DFT results

Calculations on GaZn₂CuTe₄ in #121 with r2SCAN yield a lattice thermal conductivity along a at 300 K by the Boltzmann equation in r2SCAN of 12.21 W/(m K), a lattice thermal conductivity along b at 300 K by the Boltzmann equation in r2SCAN of 12.21 W/(m K), a lattice thermal conductivity along c at 300 K by the Boltzmann equation in r2SCAN of 12.10 W/(m K), a free path beyond which half of the heat is carried at 300 K by the Boltzmann equation in r2SCAN of 182.4 nm, a mean lattice thermal conductivity with one isotope of each element at 300 K by the Boltzmann equation in r2SCAN of 12.47 W/(m K) and a share of the heat-carrying phonons' scattering that is by four-phonon collisions at 300 K by the Boltzmann equation in r2SCAN of 15.0 %. With r2SCAN, we obtain for K₃PS₄ in #62 a lattice thermal conductivity along a at 300 K by the Boltzmann equation in r2SCAN of 0.49 W/(m K), a lattice thermal conductivity along b at 300 K by the Boltzmann equation in r2SCAN of 0.60 W/(m K), a lattice thermal conductivity along c at 300 K by the Boltzmann equation in r2SCAN of 0.40 W/(m K), a free path beyond which half of the heat is carried at 300 K by the Boltzmann equation in r2SCAN of 4.6 nm, a mean lattice thermal conductivity with one isotope of each element at 300 K by the Boltzmann equation in r2SCAN of 0.50 W/(m K) and a share of the heat-carrying phonons' scattering that is by four-phonon collisions at 300 K by the Boltzmann equation in r2SCAN of 19.2 %. With r2SCAN, we obtain for half-Heusler SnCoNb a lattice thermal conductivity along a at 300 K by the Boltzmann equation in r2SCAN of 22.62 W/(m K), a lattice thermal conductivity along b at 300 K by the Boltzmann equation in r2SCAN of 22.62 W/(m K), a lattice thermal conductivity along c at 300 K by the Boltzmann equation in r2SCAN of 22.62 W/(m K), a free path beyond which half of the heat is carried at 300 K by the Boltzmann equation in r2SCAN of 56.6 nm, a mean lattice thermal conductivity with one isotope of each element at 300 K by the Boltzmann equation in r2SCAN of 23.33 W/(m K) and a share of the heat-carrying phonons' scattering that is by four-phonon collisions at 300 K by the Boltzmann equation in r2SCAN of 3.1 %. Measurements on SnCoNb (F-43m) find a thermal conductivity of 10.8 W/(m K) (polycrystal, 95% dense, 295 K, less the electrons' part, laser flash). Calculations on Sc₂SeS₂ in #71 with r2SCAN yield a lattice thermal conductivity along a at 300 K by the Boltzmann equation in r2SCAN of 12.85 W/(m K), a lattice thermal conductivity along b at 300 K by the Boltzmann equation in r2SCAN of 9.68 W/(m K), a lattice thermal conductivity along c at 300 K by the Boltzmann equation in r2SCAN of 7.43 W/(m K), a free path beyond which half of the heat is carried at 300 K by the Boltzmann equation in r2SCAN of 36.1 nm, a mean lattice thermal conductivity with one isotope of each element at 300 K by the Boltzmann equation in r2SCAN of 10.12 W/(m K) and a share of the heat-carrying phonons' scattering that is by four-phonon collisions in r2SCAN at 300 K of 13.5 %. With r2SCAN, we obtain for CuMn₂P₃O₁₂ in #2 (remark: without scattering by spins) a lattice thermal conductivity along a at 300 K by the Boltzmann equation in r2SCAN of 1.61 W/(m K), a lattice thermal conductivity along b at 300 K by the Boltzmann equation in r2SCAN of 1.49 W/(m K), a lattice thermal conductivity along c at 300 K by the Boltzmann equation in r2SCAN of 1.63 W/(m K), a mean lattice thermal conductivity with one isotope of each element at 300 K by the Boltzmann equation in r2SCAN of 1.47 W/(m K) and a lattice thermal conductivity in its best direction at 300 K by the Boltzmann equation in r2SCAN of 1.82 W/(m K). Calculations on AlSc₃N₂ in #194 with r2SCAN (remark: without scattering by electrons; metallic, and in good metals electrons carry most of the heat; the lattice part leaves out scattering by electrons, so may be too high) yield a lattice thermal conductivity along a at 300 K by the Boltzmann equation in r2SCAN of 11.76 W/(m K), a lattice thermal conductivity along b at 300 K by the Boltzmann equation in r2SCAN of 11.76 W/(m K), a lattice thermal conductivity along c at 300 K by the Boltzmann equation in r2SCAN of 7.03 W/(m K), a mean lattice thermal conductivity with one isotope of each element at 300 K by the Boltzmann equation in r2SCAN of 10.18 W/(m K) and a lattice thermal conductivity in its best direction at 300 K by the Boltzmann equation in r2SCAN of 11.76 W/(m K). Calculations on HfO2 in Pca21 with r2SCAN yield a lattice thermal conductivity along a at 300 K by the Boltzmann equation in r2SCAN of 10.26 W/(m K), a lattice thermal conductivity along b at 300 K by the Boltzmann equation in r2SCAN of 10.44 W/(m K), a lattice thermal conductivity along c at 300 K by the Boltzmann equation in r2SCAN of 12.37 W/(m K), a free path beyond which half of the heat is carried at 300 K by the Boltzmann equation in r2SCAN of 44.8 nm, a mean lattice thermal conductivity with one isotope of each element at 300 K by the Boltzmann equation in r2SCAN of 11.07 W/(m K) and a share of the heat-carrying phonons' scattering that is by four-phonon collisions at 300 K by the Boltzmann equation in r2SCAN of 2.7 %. When HfO2 (monoclinic, P21/c) is measured, the thermal conductivity is 1.67 W/(m K) (311 K). When HfO2 (phase not stated) is measured, the thermal conductivity is 1.14 W/(m K) (298 to 698 K). Calculations on Cu₃SbTe₄ in #121 with r2SCAN+rVV10 (remark: without scattering by electrons; metallic, and in good metals electrons carry most of the heat; the lattice part leaves out scattering by electrons, so may be too high) yield a lattice thermal conductivity along a at 300 K by the Boltzmann equation in r2SCAN of 6.31 W/(m K), a lattice thermal conductivity along b at 300 K by the Boltzmann equation in r2SCAN of 6.31 W/(m K), a lattice thermal conductivity along c at 300 K by the Boltzmann equation in r2SCAN of 4.99 W/(m K), a mean lattice thermal conductivity with one isotope of each element at 300 K by the Boltzmann equation in r2SCAN of 5.95 W/(m K) and a lattice thermal conductivity in its best direction at 300 K by the Boltzmann equation in r2SCAN of 6.31 W/(m K). Experiment gives Cu3SbTe4 (phase not stated) a thermal conductivity of 5 W/(m K) (300 K). Calculations on double perovskite PtMgLa₂O₆ with r2SCAN yield a lattice thermal conductivity along a at 300 K by the Boltzmann equation in r2SCAN of 5.42 W/(m K), a lattice thermal conductivity along b at 300 K by the Boltzmann equation in r2SCAN of 4.27 W/(m K), a lattice thermal conductivity along c at 300 K by the Boltzmann equation in r2SCAN of 5.49 W/(m K), a free path beyond which half of the heat is carried at 300 K by the Boltzmann equation in r2SCAN of 55.7 nm, a mean lattice thermal conductivity with one isotope of each element at 300 K by the Boltzmann equation in r2SCAN of 5.02 W/(m K) and a share of the heat-carrying phonons' scattering that is by four-phonon collisions at 300 K by the Boltzmann equation in r2SCAN of 5.8 %. Calculations on γ-AlLiO₂ with r2SCAN yield a lattice thermal conductivity along a at 300 K by the Boltzmann equation in r2SCAN of 17.24 W/(m K), a lattice thermal conductivity along b at 300 K by the Boltzmann equation in r2SCAN of 17.24 W/(m K), a lattice thermal conductivity along c at 300 K by the Boltzmann equation in r2SCAN of 21.61 W/(m K), a free path beyond which half of the heat is carried at 300 K by the Boltzmann equation in r2SCAN of 75.4 nm, a mean lattice thermal conductivity with one isotope of each element at 300 K by the Boltzmann equation in r2SCAN of 18.87 W/(m K) and a share of the heat-carrying phonons' scattering that is by four-phonon collisions at 300 K by the Boltzmann equation in r2SCAN of 5.0 %. In the lab, AlLiO2 (P41212) shows a thermal conductivity of 13.5 W/(m K) (300 K, experimental value quoted from Ortiz et al.). Calculations on Y₃LaS₆ in #11 with r2SCAN+rVV10 yield a lattice thermal conductivity along a at 300 K by the Boltzmann equation in r2SCAN of 2.87 W/(m K), a lattice thermal conductivity along b at 300 K by the Boltzmann equation in r2SCAN of 5.13 W/(m K), a lattice thermal conductivity along c at 300 K by the Boltzmann equation in r2SCAN of 3.64 W/(m K), a free path beyond which half of the heat is carried at 300 K by the Boltzmann equation in r2SCAN of 40.8 nm, a mean lattice thermal conductivity with one isotope of each element at 300 K by the Boltzmann equation in r2SCAN of 3.89 W/(m K) and a share of the heat-carrying phonons' scattering that is by four-phonon collisions at 300 K by the Boltzmann equation in r2SCAN of 3.7 %. With r2SCAN, we obtain for Ta₃KO₈ in #14 a lattice thermal conductivity along a at 300 K by the Boltzmann equation in r2SCAN of 1.65 W/(m K), a lattice thermal conductivity along b at 300 K by the Boltzmann equation in r2SCAN of 3.16 W/(m K), a lattice thermal conductivity along c at 300 K by the Boltzmann equation in r2SCAN of 1.63 W/(m K), a free path beyond which half of the heat is carried at 300 K by the Boltzmann equation in r2SCAN of 15.7 nm, a mean lattice thermal conductivity with one isotope of each element at 300 K by the Boltzmann equation in r2SCAN of 2.12 W/(m K) and a share of the heat-carrying phonons' scattering that is by four-phonon collisions at 300 K by the Boltzmann equation in r2SCAN of 8.2 %. With r2SCAN+rVV10, we obtain for chalcopyrite SnBeP₂ a lattice thermal conductivity along a at 300 K by the Boltzmann equation in r2SCAN of 36.43 W/(m K), a lattice thermal conductivity along b at 300 K by the Boltzmann equation in r2SCAN of 36.43 W/(m K), a lattice thermal conductivity along c at 300 K by the Boltzmann equation in r2SCAN of 32.65 W/(m K), a free path beyond which half of the heat is carried at 300 K by the Boltzmann equation in r2SCAN of 413.8 nm, a mean lattice thermal conductivity with one isotope of each element at 300 K by the Boltzmann equation in r2SCAN of 41.53 W/(m K) and a share of the heat-carrying phonons' scattering that is by four-phonon collisions at 300 K by the Boltzmann equation in r2SCAN of 6.6 %. With r2SCAN+rVV10, we obtain for Bi4Te in P-3m1 (remark: without scattering by electrons; metallic, and in good metals electrons carry most of the heat; the lattice part leaves out scattering by electrons, so may be too high) a lattice thermal conductivity along a at 300 K by the Boltzmann equation in r2SCAN of 2.10 W/(m K), a lattice thermal conductivity along b at 300 K by the Boltzmann equation in r2SCAN of 2.10 W/(m K), a lattice thermal conductivity along c at 300 K by the Boltzmann equation in r2SCAN of 0.73 W/(m K), a mean lattice thermal conductivity with one isotope of each element at 300 K by the Boltzmann equation in r2SCAN of 1.64 W/(m K) and a lattice thermal conductivity in its best direction at 300 K by the Boltzmann equation in r2SCAN of 2.10 W/(m K). With r2SCAN, we obtain for chalcopyrite SnMgAs₂ a lattice thermal conductivity along a at 300 K by the Boltzmann equation in r2SCAN of 13.71 W/(m K), a lattice thermal conductivity along b at 300 K by the Boltzmann equation in r2SCAN of 13.71 W/(m K), a lattice thermal conductivity along c at 300 K by the Boltzmann equation in r2SCAN of 14.47 W/(m K), a free path beyond which half of the heat is carried at 300 K by the Boltzmann equation in r2SCAN of 293.0 nm, a mean lattice thermal conductivity with one isotope of each element at 300 K by the Boltzmann equation in r2SCAN of 14.25 W/(m K) and a share of the heat-carrying phonons' scattering that is by four-phonon collisions at 300 K by the Boltzmann equation in r2SCAN of 10.0 %. Calculations on BeCd₄Te₅ in #82 with r2SCAN yield a lattice thermal conductivity along a at 300 K by the Boltzmann equation in r2SCAN of 4.04 W/(m K), a lattice thermal conductivity along b at 300 K by the Boltzmann equation in r2SCAN of 4.04 W/(m K), a lattice thermal conductivity along c at 300 K by the Boltzmann equation in r2SCAN of 3.48 W/(m K), a free path beyond which half of the heat is carried at 300 K by the Boltzmann equation in r2SCAN of 159.0 nm, a mean lattice thermal conductivity with one isotope of each element at 300 K by the Boltzmann equation in r2SCAN of 3.90 W/(m K) and a share of the heat-carrying phonons' scattering that is by four-phonon collisions at 300 K by the Boltzmann equation in r2SCAN of 17.1 %. With r2SCAN, we obtain for Mo₂InLiO₈ in #15 a lattice thermal conductivity along a at 300 K by the Boltzmann equation in r2SCAN of 3.45 W/(m K), a lattice thermal conductivity along b at 300 K by the Boltzmann equation in r2SCAN of 3.03 W/(m K), a lattice thermal conductivity along c at 300 K by the Boltzmann equation in r2SCAN of 4.50 W/(m K), a free path beyond which half of the heat is carried at 300 K by the Boltzmann equation in r2SCAN of 17.5 nm, a mean lattice thermal conductivity with one isotope of each element at 300 K by the Boltzmann equation in r2SCAN of 3.69 W/(m K) and a share of the heat-carrying phonons' scattering that is by four-phonon collisions at 300 K by the Boltzmann equation in r2SCAN of 6.5 %. Calculations on PdY₂BaO₅ in #127 with r2SCAN yield a lattice thermal conductivity along a at 300 K by the Boltzmann equation in r2SCAN of 2.87 W/(m K), a lattice thermal conductivity along b at 300 K by the Boltzmann equation in r2SCAN of 2.87 W/(m K), a lattice thermal conductivity along c at 300 K by the Boltzmann equation in r2SCAN of 3.81 W/(m K), a free path beyond which half of the heat is carried at 300 K by the Boltzmann equation in r2SCAN of 8.9 nm, a mean lattice thermal conductivity with one isotope of each element at 300 K by the Boltzmann equation in r2SCAN of 3.20 W/(m K) and a share of the heat-carrying phonons' scattering that is by four-phonon collisions at 300 K by the Boltzmann equation in r2SCAN of 10.3 %. With r2SCAN, we obtain for orthorhombic perovskite InPrO₃ a lattice thermal conductivity along a at 300 K by the Boltzmann equation in r2SCAN of 3.95 W/(m K), a lattice thermal conductivity along b at 300 K by the Boltzmann equation in r2SCAN of 3.60 W/(m K), a lattice thermal conductivity along c at 300 K by the Boltzmann equation in r2SCAN of 3.95 W/(m K), a free path beyond which half of the heat is carried at 300 K by the Boltzmann equation in r2SCAN of 36.5 nm, a mean lattice thermal conductivity with one isotope of each element at 300 K by the Boltzmann equation in r2SCAN of 3.84 W/(m K) and a share of the heat-carrying phonons' scattering that is by four-phonon collisions at 300 K by the Boltzmann equation in r2SCAN of 14.9 %. With r2SCAN, we obtain for Ga4GeSb2Se in I-42m a lattice thermal conductivity along a at 300 K by the Boltzmann equation in r2SCAN of 9.04 W/(m K), a lattice thermal conductivity along b at 300 K by the Boltzmann equation in r2SCAN of 9.04 W/(m K), a lattice thermal conductivity along c at 300 K by the Boltzmann equation in r2SCAN of 8.21 W/(m K), a free path beyond which half of the heat is carried at 300 K by the Boltzmann equation in r2SCAN of 90.2 nm, a mean lattice thermal conductivity with one isotope of each element at 300 K by the Boltzmann equation in r2SCAN of 8.91 W/(m K) and a share of the heat-carrying phonons' scattering that is by four-phonon collisions at 300 K by the Boltzmann equation in r2SCAN of 10.1 %. With r2SCAN, we obtain for orthorhombic BeSiN₂ a lattice thermal conductivity along a at 300 K by the Boltzmann equation in r2SCAN of 146.64 W/(m K), a lattice thermal conductivity along b at 300 K by the Boltzmann equation in r2SCAN of 140.83 W/(m K), a lattice thermal conductivity along c at 300 K by the Boltzmann equation in r2SCAN of 145.90 W/(m K), a free path beyond which half of the heat is carried at 300 K by the Boltzmann equation in r2SCAN of 192.7 nm, a mean lattice thermal conductivity with one isotope of each element at 300 K by the Boltzmann equation in r2SCAN of 149.78 W/(m K) and a share of the heat-carrying phonons' scattering that is by four-phonon collisions at 300 K by the Boltzmann equation in r2SCAN of 1.8 %. With r2SCAN, we obtain for CaGeTe₂ in #6 a lattice thermal conductivity along a at 300 K by the Boltzmann equation in r2SCAN of 3.05 W/(m K), a lattice thermal conductivity along b at 300 K by the Boltzmann equation in r2SCAN of 4.64 W/(m K), a lattice thermal conductivity along c at 300 K by the Boltzmann equation in r2SCAN of 2.32 W/(m K), a free path beyond which half of the heat is carried at 300 K by the Boltzmann equation in r2SCAN of 15.4 nm, a mean lattice thermal conductivity with one isotope of each element at 300 K by the Boltzmann equation in r2SCAN of 3.42 W/(m K) and a share of the heat-carrying phonons' scattering that is by four-phonon collisions at 300 K by the Boltzmann equation in r2SCAN of 12.0 %. With r2SCAN, we obtain for La₂CF in #166 (remark: without scattering by electrons; metallic, and in good metals electrons carry most of the heat; the lattice part leaves out scattering by electrons, so may be too high) a lattice thermal conductivity along a at 300 K by the Boltzmann equation in r2SCAN of 6.67 W/(m K), a lattice thermal conductivity along b at 300 K by the Boltzmann equation in r2SCAN of 6.67 W/(m K), a lattice thermal conductivity along c at 300 K by the Boltzmann equation in r2SCAN of 1.69 W/(m K), a mean lattice thermal conductivity with one isotope of each element at 300 K by the Boltzmann equation in r2SCAN of 5.02 W/(m K) and a lattice thermal conductivity in its best direction at 300 K by the Boltzmann equation in r2SCAN of 6.67 W/(m K). Calculations on MoHfN₂ in #62 with r2SCAN (remark: without scattering by electrons; metallic, and in good metals electrons carry most of the heat; the lattice part leaves out scattering by electrons, so may be too high) yield a lattice thermal conductivity along a at 300 K by the Boltzmann equation in r2SCAN of 9.59 W/(m K), a lattice thermal conductivity along b at 300 K by the Boltzmann equation in r2SCAN of 22.12 W/(m K), a lattice thermal conductivity along c at 300 K by the Boltzmann equation in r2SCAN of 9.82 W/(m K), a mean lattice thermal conductivity with one isotope of each element at 300 K by the Boltzmann equation in r2SCAN of 14.72 W/(m K) and a lattice thermal conductivity in its best direction at 300 K by the Boltzmann equation in r2SCAN of 22.12 W/(m K).